We ran PBEsol on tetragonal CuHfTa (space group P4/nmm) and found that its elastic stiffness constant C33 is 233.3 GPa, its elastic stiffness constant C44 is 74.66 GPa, its Poisson's ratio from the Hill-averaged bulk and shear moduli is 0.322, its longitudinal sound velocity vl (polycrystalline) is 4.167 km/s, its polycrystalline shear wave velocity is 2.135 km/s and its θD from the mean sound velocity is 278.2 K.
We ran PBEsol on orthorhombic NiRuTaZn (space group Pmmm) (remark: without LO-TO splitting) and found that its maximum zone-center phonon frequency (no LO-TO splitting) is 259 1/cm.
We ran PBEsol on Ba2CdS3 (space group Immm) and found that its minimum optical phonon frequency ω_min at the Γ point (imaginary modes negative) is -100.3 1/cm, its average high-frequency dielectric constant is 6.282 and its long-wavelength refractive index n∞ averaged over polarisation directions is 2.506.
When AgSc2Au (space group Fm-3m) is calculated with PBEsol, the electronic density of states near the Fermi level (within about 0.2 eV) is 0.802 states/eV per atom, the average Fermi velocity is 4.079 10⁵ m/s, the direction-averaged Drude plasma frequency is 4.563 eV and the bulk resistivity × MFP, directional mean is 11.21 10⁻¹⁶ Ω m².
We ran EAM (force field) on tetragonal Ta2WZr (space group P4/mmm) and found that its polycrystalline shear modulus in the Voigt-Reuss-Hill approximation is 69.57 GPa, its Young's modulus (Voigt–Reuss–Hill average) is 186.0 GPa, its elastic stiffness constant C11 is 251.1 GPa, its elastic stiffness constant C12 is 165.4 GPa, its elastic stiffness constant C13 is 160.3 GPa and its elastic stiffness constant C33 is 239.8 GPa.
When MgCd2SeTe2 (space group Cm) (at 8 GPa) is calculated with DD-r2SCANH, the computed Eg (direct) is 2.714 eV.
When rhombohedral ordered In0.6Ga0.4As (space group R3m) is calculated with PBEsol, the cell volume per atom is 26.0 Å3/atom.
We ran r2SCAN on trigonal F6Li2Si (space group P-31m) and found that its electron band mass is 0.69 m_0.
We ran rev-vdW-DF2 on trigonal BiIn2N6Sc3 (space group P3m1) and found that its formation energy per atom is -0.85 eV/atom.
When tetragonal Li2MgSe4Sn (space group I-4) is calculated with PET-OMAD-S (machine-learned potential) (remark: without LO-TO splitting), the maximum zone-center phonon frequency (no LO-TO splitting) is 349 1/cm.
When orthorhombic CaMg2S2Se (space group Immm) is calculated with PBEsol, the average high-frequency dielectric constant is 5.786 and the long-wavelength refractive index n∞ averaged over polarisation directions is 2.405.
When Pt (space group Fm-3m) (+3% uniaxial strain along [001]) is calculated with PBEsol, the cell volume per atom is 15.1 Å3/atom. In the lab, unstrained Pt (Fm-3m) shows a volume of 15.09 Å³/atom (diffraction).
We ran optB88-vdW on orthorhombic O2Sn (space group Pnma) (remark: doubtful: it includes the strain energy of another functional's geometry) and found that its formation energy per atom is -1.78 eV/atom. In experiments on O2Sn (tetragonal, P42/mnm), the formation enthalpy is -580.7 kJ/mol (298 K).
We ran PBEsol on rhombohedral AcCsSeTe (space group R3m) and found that its elastic stiffness constant C33 is 44.88 GPa, its elastic stiffness constant C44 is 16.69 GPa, its Poisson's ratio from the Hill-averaged bulk and shear moduli is 0.272, its longitudinal sound velocity vl (polycrystalline) is 2.900 km/s, its polycrystalline shear wave velocity is 1.622 km/s and its θD from the mean sound velocity is 156.3 K.
We ran PBEsol on monoclinic Ca5La4Mg (space group P2/m) and found that its electronic density of states near the Fermi level (within about 0.4 eV) is 1.321 states/eV per atom and its highest Γ-point phonon frequency of the simulation cell is 190.1 1/cm.
When SrO2 (space group Immm) is calculated with optB88-vdW (remark: without LO-TO splitting), the maximum zone-center phonon frequency (no LO-TO splitting) is 827 1/cm. When SrO2 (I4/mmm) is measured, the highest zone-centre phonon is 865 cm⁻¹ (powder, Raman).
We ran vdW-DF3-opt1 on monoclinic Ca2PdSn3 (space group Cm) (remark: doubtful: it includes the strain energy of another functional's geometry) and found that its formation energy per atom is -0.67 eV/atom.
We ran PBEsol on NiAuTe (space group F-43m) and found that its cell volume per atom is 18.5 Å3/atom.
We ran EAM (force field) on orthorhombic CoPd5 (space group Cmmm) and found that its minimum optical phonon frequency ω_min at the Γ point (imaginary modes negative) is 118.6 1/cm.
When orthorhombic CoMgZr (space group Cmcm) (external pressure of 3 GPa) is calculated with vdW-DF3-opt1, the cell volume per atom is 17.4 Å3/atom.
When zinc-blende HgSe (-1% strain applied along the [111] axis) is calculated with r2SCAN+rVV10, the ΔE vs. the undeformed cell is 0.477 meV per atom and the stress along the uniaxial loading direction (positive for tension) is -0.514 GPa.
When Ta3Ru (space group Fm-3m) is calculated with r2SCAN, the electrical resistivity at 300 K is 9.4 μΩ-cm.
When tetragonal BaLaO5V2 (space group P4/mmm) is calculated with PBEsol, the net magnetization is 0.12 μB per atom.
When tetragonal AlRu (space group I41/amd) (in the RuPt lattice) is calculated with r2SCAN, the resistivity–mean free path product in the basal plane is 8.371 10⁻¹⁶ Ω m² and the ρ0λ along c is 9.523 10⁻¹⁶ Ω m².